Simulation summary

A Sn(Ga) center (next to 4 P) in trigonal Ga3P2As in P3m1 (sublattice concentration 1/12) was studied in PBEsol, where its a equals 3.945 Å, its lattice constant c equals 9.574 Å, its average of the 4 shortest interatomic distances from the doping site equals 2.531 Å and its ΔV/V (per-atom volumes) equals 2.848 %. Within PBE, a Hg(Ti) center in a sheet of TiCl3 (titanium(III) chloride) (sublattice concentration 1/8) is found to have an ionization energy of 5.41 eV. A neutral V(Ga) center in trigonal AlGaBAs3 in P3m1 (24-site supercell) was studied in SCAN, where its highest spin magnetic moment among all atomic sites equals 0.252 μ_B. Within PBE+D3(BJ), NaH4N3C3O4 in P-1 is found to have an a of 3.587 Å, a b of 9.125 Å, a lattice constant c of 9.168 Å, a mass per unit volume of 1.897 g/cm^3, an average nearest-neighbour interatomic distance of 1.224 Å and an average distance from Na to its 11 nearest neighbors of 2.630 Å. As measured, NaH4N3C3O4 (P-1) has a = 3.597, b = 9.126, c = 9.234 Å (on the paper's own axes). orthorhombic Al2Ti2NiCoRh2 in Cmmm was studied in LDA (remark: doubtful), where its net spin moment equals 0.00 μB per atom. Within r2SCAN, a neutral P interstitial in Al3NPSb in Cm (36-atom cell, from the pure elements) is found to have an energy of formation of 1.36 eV. The (11-20) surface of ZnGeN2 in R3m (8.1 Å film) was studied in r²SCANh, where its calculated direct gap Eg,dir equals 1.180 eV. In experiments on bulk ZnGeN2 (Pna21), the band gap is 3.2 eV. Within PET-OMAD-S (machine-learned potential), a neutral V(Si) center in cubic SnSi3Ge4 in P-43m (pure-element reservoirs, 32-atom supercell) is found to have an energy of formation of 1.72 eV. hexagonal rubidium arsenide(0001) (5.4 Å thin film) was studied in LDA, where its ionization energy equals 2.24 eV. Within PBEsol, orthorhombic Zn2MgCdO4 in Amm2 is found to have a B0 of 113 GPa. Within PBEsol, the (010) surface of Pd2GeSi in P21/m (3.5 Å film) is found to have a surface energy γ of 1.28 J/m2. Within PBEsol, HfZrVTiO8 in Pm (remark: doubtful) is found to have a highest spin magnetic moment among all atomic sites of 0.916 μ_B. Within rVV10, orthorhombic SnPbS2(010) in Amm2 (6.1 Å thin film) is found to have a conduction band minimum below the vacuum level of 4.20 eV. trigonal Pb3S2Se(11-20) in P-3m1 (8.4 Å thin film) was studied in HSE06, where its conduction band minimum below the vacuum level equals 3.17 eV. Within PBE, hexagonal NbTaN2(11-20) in P-6m2 (7.3 Å thin film) is found to have a DOS within ~0.2 eV of EF of 0.522 states/eV per atom. Within PET-OMat-S (machine-learned potential), orthorhombic Sn4Cu(110) in Ccce (5.5 Å thin film) is found to have a surface energy γ of 0.35 J/m2. cubic Rh2LiAs(110) in Fm-3m (4.1 Å thin film) was studied in BLYP, where its DOS within ~0.2 eV of EF equals 0.836 states/eV per atom. A neutral V(Hf) center in tetragonal HfZrO4 (HZO) in P-4m2 (24-site supercell) was studied in HSE06@PBE, where its calculated max. energy gap near EF equals 3.204 eV, its calculated gap between the highest occupied and lowest unoccupied levels equals 1.570 eV, its total magnetic moment per cell equals 4 μ_B and its highest spin magnetic moment among all atomic sites equals 0.418 μ_B. rhombohedral BiSbBr6 in R3 was studied in PBE+D3(BJ), where its calculated Eg equals 2.38 eV. A two-dimensional (2D) nanosheet of gamma-gallium(II) selenide (2 ML) was studied in PBE+D3, where its ionization energy equals 5.45 eV. As measured, GaSe (phase not stated) has an ionisation energy of 5.4 eV. trigonal TiSiC2(11-20) in P3m1 (8.1 Å thin film) was studied in PBEsol, where its ionization energy equals 4.38 eV. The (010) surface of In4GaAs2Sb3 in Cm (4.4 Å film) was studied in PBEsol+D3, where its ionization energy equals 4.88 eV. Within LDA, a two-dimensional (2D) nanosheet of rhombohedral In2SeS in R3m (4 ML) (remark: doubtful: the run may have ended in a false, metastable or unconverged electronic or spin state) is found to have an ionization energy of 6.09 eV. Within PBEsol, a neutral V(As) center in monoclinic AlInPAs in Cc (32-site supercell) is found to have a mean outward displacement of first-shell atoms from the defect site of -0.212 Å and a largest host-atom relaxation distance of 0.714 Å.